1. hexagonal intermetallic ScZnTl (P6<sub>3</sub>/mmc): MACE-MPA-0 (machine-learned potential) shear modulus (Hill average) 43.00 GPa, Young's modulus (Hill average) 108.3 GPa, elastic constant C11 140.7 GPa, elastic constant C12 56.51 GPa, elastic constant C13 40.03 GPa, elastic constant C33 125.7 GPa
2. CaFeNbO₆Sr (#216): DFT (PBE) (remark: not the ground state; doubtful) net magnetic moment 0.49 μB/atom
3. rhombohedral indium gallium oxide InGaO<sub>3</sub> (R3c): GW (G₀W₀@PBEsol) computed band gap 3.13 eV; vs measured: InGaO3 (β-Ga2O3 type, C2/m): band gap = 3.3 eV (approximate)
4. YZnPO (R-3m), -0.8% biaxial strain in the (10-10) plane: DFT (PBEsol) lattice constant a 3.857 Å, lattice constant c 29.75 Å, density 5.269 g/cm³, mean distance to the nearest neighbour 2.287 Å, shortest distance from Y to its first shell of neighbours 2.228 Å, longest distance from Y to its first shell of neighbours 2.293 Å; vs measured: unstrained YZnPO (R-3m): a = 3.883 Å
5. tetragonal lead zirconium oxide PbZrO<sub>3</sub> (P4mm): r2SCAN meta-GGA volume 14.6 Å³/atom; vs measured: PbZrO3 (Pbam): volume = 14.25 Å³/atom (300 K, diffraction)
6. trigonal Sn<sub>2</sub>TiS<sub>4</sub>Se<sub>2</sub> (P-3m1): GW (G₀W₀@PBE) (remark: doubtful: the step to a band edge, which was taken from another method's bands, may not hold here) computed band gap 1.28 eV
7. AsI3 (R-3), at 0.5 GPa: r2SCAN meta-GGA mean electron effective mass 0.57 m_e
8. trigonal hafnium telluride HfTe<sub>2</sub> (P-3m1), uniaxial [0001] strain of -1.2%: PBE+D3(BJ) lattice constant a 3.889 Å, lattice constant c 6.481 Å, density 8.483 g/cm³, mean distance to the nearest neighbour 2.868 Å, shortest distance from Hf to its first shell of neighbours 2.868 Å, longest distance from Hf to its first shell of neighbours 2.868 Å; vs measured: unstrained HfTe2 (1T, P-3m1): a = 3.95, c = 6.69 Å
9. GeS, two-dimensional crystal: DFT (PBE) lattice constant a 3.656 Å, mean distance to the nearest neighbour 2.423 Å, height between the outermost atoms 2.563 Å, shortest distance from S to its first shell of neighbours 2.423 Å, longest distance from S to its first shell of neighbours 2.469 Å
10. Sc4Se3Te3 (C2/m): DFT-LDA formation energy -1.47 eV/atom
11. monoclinic ordered In<sub>0.25</sub>Al<sub>0.75</sub>N (Cm), uniaxial [001] strain of -0.5%: DFT (PBEsol) longest distance from N to its first shell of neighbours 2.119 Å, mean transverse strain 0.133 %
12. monoclinic ordered Mg<sub>0.25</sub>Cd<sub>0.75</sub>S<sub>0.375</sub>Se<sub>0.625</sub> (Cm): r2SCAN meta-GGA computed band gap 1.48 eV
13. NiAs-type BiPt (P6<sub>3</sub>/mmc): DFT (PBEsol) volume 22.6 Å³/atom; vs measured: volume = 22.13 Å³/atom (diffraction)
14. α-Sr2VO4 (I4/mmm), +0.75% biaxial strain in the (110) plane: vdW-DF-cx net magnetic moment 0.12 μB/atom
15. ZrSSe (C2/m): PBE+D3(BJ) (remark: without LO-TO splitting) highest zone-center phonon frequency 311 cm-1
16. orthorhombic niobium molybdenum vanadium selenide NbMoV<sub>2</sub>Se<sub>8</sub> (Pmmm): DFT (PBEsol) (remark: doubtful) largest spin moment on one atom 0.748 μB
17. GeSi7 (P-4m2), -1% biaxial strain in the (001) plane: GFN1-xTB (tight binding) (remark: doubtful: the gap is so narrow that the bands may be inverted) mean electron effective mass 0.35 m_e
18. ZnTe (F-43m): DFT (PBEsol) volume 27.9 Å³/atom; vs measured: volume = 28.22 Å³/atom (diffraction)
19. WVN2 (Pmm2): r2SCAN meta-GGA formation energy -0.84 eV/atom
20. In3GaAlP5 (Imm2): SevenNet-0 (machine-learned potential) volume 24.0 Å³/atom
21. hexagonal scandium tantalum bismuth nitride Sc<sub>2</sub>TaBiN<sub>4</sub> (P-6m2), uniaxial [1-100] strain of +1.5%: DFT (PBE) density of states within about 0.2 eV of the Fermi level 0.267 states/eV per atom, energy relative to the unstrained cell 2.486 meV/atom, uniaxial stress, positive in tension 4.489 GPa
22. ScRh6C2Se2 (Pm): PET-MAD-S 1.6 (machine-learned potential) (remark: without LO-TO splitting) highest zone-center phonon frequency 719 cm-1
23. tetragonal ZrPbO<sub>2</sub>Se (P4/mmm), keeping the BaZrO<sub>2</sub>Se lattice: DFT (PBE) computed band gap 1.09 eV
24. orthorhombic ordered Hf<sub>0.25</sub>Zr<sub>0.75</sub>S<sub>2</sub> (Pmm2): DFT (PBE) hole mass (harmonic mean over directions) 0.396 m_e